{"formula": "rhombohedral MgHgSbBr", "sg": "R3m", "xc": "PET-OMat-S (machine-learned potential)", "enthalpy of formation [eV/atom]": -0.39}
{"formula": "In2NP", "sg": "R-3m", "xc": "DFT-LDA", "enthalpy of formation [eV/atom]": 0.13}
{"formula": "orthorhombic ordered GaAs0.25Sb0.75", "sg": "Amm2", "xc": "GGA-PBEsol", "enthalpy of formation [eV/atom]": -0.15}
{"formula": "monoclinic TiMo2SnS8", "sg": "C2/m", "xc": "GGA-PBE", "remark": "doubtful: it includes the strain energy of another functional's geometry", "enthalpy of formation [eV/atom]": -0.69}
{"formula": "rhombohedral Ga3Al2As3Bi2", "sg": "R3m", "xc": "WC", "remark": "doubtful: it includes the strain energy of another functional's geometry", "enthalpy of formation [eV/atom]": -0.11}
{"formula": "trigonal Cd2Zn2S3Se", "sg": "P3m1", "xc": "PET-OMAD-S (machine-learned potential)", "enthalpy of formation [eV/atom]": -0.66}
{"formula": "MnVSi2", "sg": "P21", "xc": "WC", "remark": "doubtful: it includes the strain energy of another functional's geometry", "enthalpy of formation [eV/atom]": -0.47}
{"formula": "tetragonal Ti2AgCu", "sg": "P4mm", "xc": "PET-OMat-S (machine-learned potential)", "enthalpy of formation [eV/atom]": -0.09}
{"formula": "monoclinic ScIn3Ga2P6", "sg": "Cm", "xc": "GGA-PBEsol", "enthalpy of formation [eV/atom]": -0.34}
{"formula": "Ag4VMn3O8", "sg": "P2/m", "xc": "PBE+U", "enthalpy of formation [eV/atom]": -1.52}
{"formula": "rhombohedral Zr3C", "sg": "R-3c", "xc": "r²SCAN", "enthalpy of formation [eV/atom]": -0.49}
{"formula": "spinel trisilicon tetranitride", "xc": "GGA-PBE", "remark": "doubtful: it includes the strain energy of another functional's geometry", "enthalpy of formation [eV/atom]": -1.08, "experimental value": "formation enthalpy = -776 kJ/mol, or -1.149 eV/atom (powder, oxide melt drop solution calorimetry)"}
{"formula": "hexagonal MoPtSe4", "sg": "P-6m2", "xc": "PET-MAD-S 1.6 (machine-learned potential)", "remark": "doubtful: it includes the strain energy of another functional's geometry", "enthalpy of formation [eV/atom]": -0.30}
{"formula": "rhombohedral RbCr11O17", "sg": "R3m", "xc": "PBE+U", "enthalpy of formation [eV/atom]": -2.19}
{"formula": "orthorhombic TaVN2", "sg": "Imm2", "xc": "GGA-PBE", "enthalpy of formation [eV/atom]": -1.15}
{"formula": "rhombohedral Li4Au2AlPb", "sg": "R3m", "xc": "r²SCAN", "remark": "doubtful: it includes the strain energy of another functional's geometry", "enthalpy of formation [eV/atom]": -0.48}
{"formula": "ZrTi2VO8", "sg": "Cmm2", "xc": "revPBE", "remark": "doubtful: it includes the strain energy of another functional's geometry", "enthalpy of formation [eV/atom]": -2.90}
{"formula": "orthorhombic SrZnF4", "sg": "Cmc21", "xc": "GGA-PBEsol", "enthalpy of formation [eV/atom]": -3.11}
{"formula": "trigonal AuCuSnBi", "sg": "P3m1", "xc": "GGA-PBE", "enthalpy of formation [eV/atom]": -0.05}
{"formula": "orthorhombic TiMoCo2Si2", "sg": "Pmn21", "xc": "GGA-PBEsol", "remark": "doubtful: it includes the strain energy of another functional's geometry", "enthalpy of formation [eV/atom]": -0.73}
{"formula": "monoclinic Na8Cu3Mn2O10", "sg": "Cm", "xc": "PBE+U", "enthalpy of formation [eV/atom]": -1.56}
{"formula": "hexagonal TaTiC2", "sg": "P-6m2", "xc": "GGA-PBE", "enthalpy of formation [eV/atom]": -0.62}
{"formula": "orthorhombic CdSi4", "sg": "Fmmm", "xc": "PET-MAD-S 1.6 (machine-learned potential)", "enthalpy of formation [eV/atom]": 0.39}
{"formula": "monoclinic Ag2NiSn", "sg": "Pm", "xc": "PET-OMat-S (machine-learned potential)", "enthalpy of formation [eV/atom]": 0.04}